Calculated properties

Within r²SCAN, Li4Ca(BO3)2 in Pnnm is found to have a cell volume per atom of 9.9 Å³ per atom.
PtIn6Ge2O9 in Fm-3m was studied in GGA-PBE, where its cell volume per atom equals 14.9 Å³ per atom. In the lab, PtIn6Ge2O9 (Fm-3m) shows a volume of 14.14 Å³/atom (293 K, diffraction).
AlHSe in P21/c was studied in r²SCAN+rVV10, where its cell volume per atom equals 16.8 Å³ per atom.
Within r²SCAN+rVV10, Cs6Cu3Cl10 in Fmmm is found to have a cell volume per atom of 33.0 Å³ per atom.
MgSO3·5H2O in P1 (no spin) was studied in r²SCAN+rVV10, where its cell volume per atom equals 8.7 Å³ per atom.
Fe2OBr4 in C2/m was studied in r²SCAN+U+rVV10, where its cell volume per atom equals 26.1 Å³ per atom.
Within r²SCAN+U, CrCl in P4/nmm is found to have a cell volume per atom of 21.6 Å³ per atom.
Within r²SCAN, Na2La3O(BO3)3 in Cm is found to have a cell volume per atom of 13.9 Å³ per atom.
Li4TiSe4 in I-42m was studied in r²SCANh, where its cell volume per atom equals 23.5 Å³ per atom.
Within r²SCAN+D4, germanium monoarsenide in P3m1 is found to have a cell volume per atom of 23.0 Å³ per atom.
Within r²SCAN, YZrCo4Sn2 in P4/mmm is found to have a cell volume per atom of 16.2 Å³ per atom.
Cd2SeS in P3m1 was studied in HSE, where its cell volume per atom equals 27.2 Å³ per atom.
Li3Ca3SbAs2 in P-62m was studied in r²SCAN, where its cell volume per atom equals 22.0 Å³ per atom.
NaTi2O2 in R-3m was studied in r²SCAN, where its cell volume per atom equals 11.9 Å³ per atom.
LuMgBC2 in I-4m2 was studied in r²SCAN, where its cell volume per atom equals 16.9 Å³ per atom.
Within GGA-PBE, AuIrF8 in P2_1 is found to have a cell volume per atom of 19.9 Å³ per atom.
Within r²SCAN, Cs4BSe2I3 in C2/m (no spin) is found to have a cell volume per atom of 44.2 Å³ per atom.
LiScAl2 in F-43m was studied in GGA-PBE, where its cell volume per atom equals 17.1 Å³ per atom.
Sr2CdTeO6 in P21/c was studied in r²SCAN, where its cell volume per atom equals 13.8 Å³ per atom.
Within r²SCAN+rVV10, LiCdI3 in P-3m1 is found to have a cell volume per atom of 34.7 Å³ per atom.
Tl2CuFeCl6 in P2_1/c was studied in r²SCAN+U+rVV10, where its cell volume per atom equals 23.2 Å³ per atom.
Within r²SCAN+rVV10, Hg2As2PBr in C2/c is found to have a cell volume per atom of 24.4 Å³ per atom.
SrLaMnN4 in P21/m was studied in r²SCAN, where its cell volume per atom equals 15.7 Å³ per atom.
Within r²SCAN, Fe4B in P21/c is found to have a cell volume per atom of 10.4 Å³ per atom.
Ge9As2Te9 in Cm was studied in GGA-PBEsol, where its cell volume per atom equals 25.6 Å³ per atom.
Ni2(PO4)F in P-1 was studied in r²SCAN+U, where its cell volume per atom equals 11.8 Å³ per atom.
Within HSEsol, RbAuSe in Cmcm is found to have a cell volume per atom of 32.2 Å³ per atom. Measurements on it find a volume of 31.76 Å³/atom (diffraction).
Li4Cr5O11 in C2/m was studied in r²SCAN, where its cell volume per atom equals 9.2 Å³ per atom.
Within r²SCAN+rVV10, Cs2SbBrCl4 in Cm is found to have a cell volume per atom of 35.1 Å³ per atom.
CsRb2Au3Bi2 in R3m was studied in r²SCAN+rVV10, where its cell volume per atom equals 34.7 Å³ per atom.
LiFePdF6 in P-31c was studied in r²SCAN, where its cell volume per atom equals 11.6 Å³ per atom.
trimanganese diphosphide in P4_2/mcm was studied in r²SCAN+rVV10, where its cell volume per atom equals 17.8 Å³ per atom.